Computed values

Task: estimate the r2SCAN+SOC result for electrons in Sr2PO3N (space group Pnma).
Answer: max. power factor/τ (T = 600 K) 10 ×10¹⁰ W/(m K² s) and max. power factor/τ (T = 900 K) 19 ×10¹⁰ W/(m K² s)

Task: estimate the r²SCAN result for Sr3Ag3Au (space group C2/m).
Answer: Au-site V_zz 16.5 ×10²¹ V/m², quadrupole asymmetry parameter for gold 0.39, Au quadrupolar coupling constant C_Q (absolute value) 219 MHz and Au NQR frequency ν_NQR (highest line) 112 MHz

Q: What does r²SCAN give for the 197Au Mössbauer spectrum of NbAuIn2 (space group P4/mmm)?
A: The electric quadrupole splitting at the gold nucleus is 2.49 mm/s, the Au-site V_zz is 23.5 ×10²¹ V/m² and the quadrupole asymmetry parameter for gold is 0.00.

Q: What does r2SCAN+SOC give for ScNiRu2C (space group P4/mmm)?
A: The orbital moment per Ru atom (M ∥ a) is 0.018 μ_B and the orbital moment per C atom (M ∥ a) is -0.001 μ_B.

Task: estimate the r²SCAN result for Ba3Pt2Zn4 (space group C2/m).
Answer: Pt-site V_zz 18.0 ×10²¹ V/m² and quadrupole asymmetry parameter for platinum 0.94

Task: estimate the r²SCAN result for Zr4AuGeC2 (space group P-6m2).
Answer: C-site V_zz 0.05 ×10²¹ V/m²

Q: What does r²SCAN give for La5ZnGe2 (space group I4/mcm)?
A: The Ge quadrupolar coupling constant C_Q (absolute value) is 42.3 MHz and the Ge NQR frequency ν_NQR (highest line) is 6.99 MHz.

Q: What does r²SCAN give for NiCr2S4 (space group C2/m)?
A: The antiferromagnetic-to-paramagnetic transition temperature is 157 K and the MFA critical temperature T_c is 255 K.
Experiment gives NiCr2S4 (C2/m) a Néel temperature of 180 K (by neutron diffraction, on a powder).

Q: What does r²SCAN give for Co4Ir5 (space group Immm)?
A: The quadrupole asymmetry parameter for cobalt is 0.18.

Task: estimate the r2SCAN+SOC result for MnIrZn2 (space group I4/mmm).
Answer: orbital moment per Mn atom (M ∥ c) 0.032 μ_B, orbital moment per Ir atom (M ∥ c) 0.031 μ_B, orbital moment per Zn atom (M ∥ c) 0.000 μ_B, orbital moment per Mn atom (M ∥ a) 0.024 μ_B and orbital moment per Ir atom (M ∥ a) 0.055 μ_B

Task: estimate the r2SCAN+SOC result for Fe2Ni (space group Immm).
Answer: orbital moment per Fe atom (M ∥ a) 0.047 μ_B and orbital moment μ_L of Fe for b-axis magnetisation 0.048 μ_B

Q: What does r2SCAN+SOC give for ScMn2Ge2 (space group I4/mmm)?
A: The magnetocrystalline anisotropy coefficient is 0.20 MJ/m³ and the anisotropy energy E_ani is 0.051 meV per magnetic atom.